cubic NiPt (Pm-3m) by LDA (VWN) → DOS near EF (about ±0.2 eV) 1.761 states/eV per atom, avg. Fermi velocity vF 3.074 10⁵ m/s
tetragonal VFeNiSi (I-4m2), 16 GPa by PW91 → net magnetic moment μ 0.0 μ_B/atom
CoAg (Cmmm) by DFT-PBE → formation energy 0.5 eV atom⁻¹
rhombohedral MgZn3Se4 (R-3m) by SevenNet-l3i5 (machine-learned potential) → V/N 20 A^3/atom
Ta3NbO10 (Pm) by vdW-DF-C09 → CBM effective mass 0.54 m0
rhombohedral Ag2ClI (R-3m) by DFT-PBE → CBM effective mass 0.20 m0
tetragonal YTiGe (P4/nmm), ε_biax = +1.2% in the (001) plane by DFT-PBEsol → strain perpendicular to the (001) plane -0.771 %
rhombohedral Cr3GeN (R-3m) by MACE-MPA-0 (machine-learned potential) → V/N 11 A^3/atom; vs lab value: Cr3GeN (P-421m): volume = 11.59 Å³/atom (diffraction)